{"formula": "SiS2", "sg": "Pna21", "xc": "r2SCAN meta-GGA", "calculated band gap [eV]": 3.51}
{"formula": "gallium sesquisulfide", "sg": "Cmc2_1", "xc": "TASK", "calculated band gap [eV]": 3.63, "lab value": "Ga2S3 (α): band gap = 3.42 eV (77 K, transmission and reflectivity)"}
{"formula": "Y3Te2Se2", "sg": "C2/m", "xc": "r²SCAN+rVV10", "calculated band gap [eV]": 0.00}
{"formula": "Fe2MnGa", "sg": "P4/mmm", "xc": "r2SCAN meta-GGA", "calculated band gap [eV]": 0.00}
{"formula": "Hf3TiNi4Ge4", "sg": "P-43m", "xc": "r2SCAN meta-GGA", "calculated band gap [eV]": 0.72}
{"formula": "LiAlSe2", "sg": "P-4m2", "xc": "G0W0 with spin-orbit coupling", "calculated band gap [eV]": 4.15, "lab value": "LiAlSe2 (Pna21): band gap = 3.6 eV (powder, optical band gap)"}
{"formula": "BeZr6Cl12", "sg": "R-3", "xc": "r2SCAN meta-GGA", "calculated band gap [eV]": 1.28}
{"formula": "Pb3CrO6", "sg": "P-1", "xc": "HSE06 hybrid DFT", "calculated band gap [eV]": 2.66}
{"formula": "(NO)(B2F7)", "sg": "P1", "xc": "HSE06 hybrid DFT", "calculated band gap [eV]": 4.94}
{"formula": "VTe4", "sg": "P4/mcc", "xc": "HSE06 hybrid DFT", "calculated band gap [eV]": 0.25}
{"formula": "Mg2GeP2Se", "sg": "I-4m2", "xc": "HSE06 hybrid DFT", "calculated band gap [eV]": 1.38}
{"formula": "Hf2GeO6", "sg": "P4_2/mnm", "xc": "HSE06 hybrid DFT", "calculated band gap [eV]": 4.32}